Q: What does r²SCAN give for rhombohedral Ga4BAs5 (space group R3m)?
A: The unit cell dimension a is 3.896 Å and the unit-cell edge length c is 47.84 Å.

Task: estimate the r²SCAN result for Au substituting for Cu (site 4 of 5) in CoCu7 (space group P2/m) (1 in 28).
Answer: unit cell dimension a 4.411 Å, b-axis length 2.541 Å, unit-cell edge length c 8.462 Å, average bond length at the dopant site (12 nearest neighbors) 2.604 Å and volumetric strain based on volume per atom 1.832 %

Q: What does r²SCAN give for Li replacing Be (Li_Be) (site 1 of 2) in monoclinic BeAs2 (space group C2/c) (12.5% Li)?
A: The unit cell dimension a is 10.68 Å, the b-axis length is 10.69 Å, the unit-cell edge length c is 8.549 Å, the average bond length at the dopant site (4 nearest neighbors) is 2.383 Å and the volumetric strain based on volume per atom is 2.114 %.

Q: What does r²SCAN give for triclinic BaVSn2F8 (space group P-1)?
A: The unit cell dimension a is 4.909 Å, the b-axis length is 5.522 Å, the unit-cell edge length c is 7.268 Å, the mass density is 4.907 g/cc, the mean nearest-neighbor separation is 2.143 Å and the min. internuclear distance is 2.071 Å.

Task: estimate the r²SCAN result for orthorhombic CaCoGa4 (space group Pmma).
Answer: unit cell dimension a 7.648 Å, b-axis length 3.918 Å and unit-cell edge length c 6.793 Å

Q: What does r²SCAN give for pyrite-type PdN2?
A: The unit cell dimension a is 5.015 Å, the mass density is 7.081 g/cc, the mean nearest-neighbor separation is 1.555 Å and the ⟨dNN⟩ for N is 1.227 Å.

Task: estimate the r²SCAN result for monoclinic In2GaAs2Sb (space group Pm).
Answer: unit cell dimension a 7.495 Å, b-axis length 4.331 Å, unit-cell edge length c 10.57 Å and cell angle beta (conventional cell) 90.31 deg

Task: estimate the HSE06 result for TeO3 (space group R-3c).
Answer: unit cell dimension a 4.949 Å and unit-cell edge length c 12.99 Å
Measurements on it find a = 4.9, c = 13.02 Å (powder X-ray diffraction).

Q: What does r²SCAN give for Ni replacing Pt (Ni_Pt) (next to 4 Mo and 8 Pt) in orthorhombic MoPt3 (space group Pmmm) (16.7% Ni)?
A: The unit cell dimension a is 2.741 Å, the b-axis length is 3.926 Å, the unit-cell edge length c is 5.457 Å, the average bond length at the dopant site (12 nearest neighbors) is 2.728 Å and the volumetric strain based on volume per atom is -3.289 %.

Task: estimate the GGA-PBEsol result for Pt replacing Co (Pt_Co) (site 3 of 4) in monoclinic Ta2Nb2RuCo7 (space group C2/m) (1 in 21).
Answer: unit cell dimension a 8.354 Å, b-axis length 4.733 Å, unit-cell edge length c 8.201 Å, average bond length at the dopant site (6 nearest neighbors) 2.469 Å and volumetric strain based on volume per atom 1.342 %

Q: What does r²SCAN give for Si replacing In (Si_In) (site 1 of 2) in rhombohedral ZnIn2MnO6 (space group R3) (1 in 8)?
A: The unit cell dimension a is 5.231 Å, the unit-cell edge length c is 13.76 Å, the average bond length at the dopant site (6 nearest neighbors) is 1.856 Å and the volumetric strain based on volume per atom is -1.862 %.

Task: estimate the GGA-PBEsol result for CoNi2AuN (space group P2/m).
Answer: unit cell dimension a 3.726 Å, b-axis length 3.809 Å and unit-cell edge length c 3.809 Å

Task: estimate the r²SCAN result for Se replacing P (Se_P) in monoclinic GaAl2PSb2 (space group Cm) (1 in 6).
Answer: unit cell dimension a 13.89 Å, b-axis length 4.235 Å, unit-cell edge length c 5.908 Å, average bond length at the dopant site (4 nearest neighbors) 2.576 Å and volumetric strain based on volume per atom 0.966 %

Q: What does r²SCAN give for N substituting for S (site 5 of 7) in Mg4Zn4S7Se (space group Pm) (1 in 14)?
A: The unit cell dimension a is 6.761 Å, the b-axis length is 3.858 Å, the unit-cell edge length c is 12.76 Å, the average bond length at the dopant site (4 nearest neighbors) is 2.017 Å and the volumetric strain based on volume per atom is -3.288 %.

Task: estimate the r²SCAN result for tetragonal ScZr3Pd12 (space group P4/mmm).
Answer: unit cell dimension a 3.986 Å and unit-cell edge length c 16.00 Å

Task: estimate the r²SCAN result for P replacing Sb (P_Sb) (site 4 of 4) in monoclinic In5GaAs2Sb4 (space group Pm) (1 in 8).
Answer: unit cell dimension a 7.105 Å, b-axis length 4.072 Å, unit-cell edge length c 10.43 Å, average bond length at the dopant site (6 nearest neighbors) 2.784 Å and volumetric strain based on volume per atom -2.248 %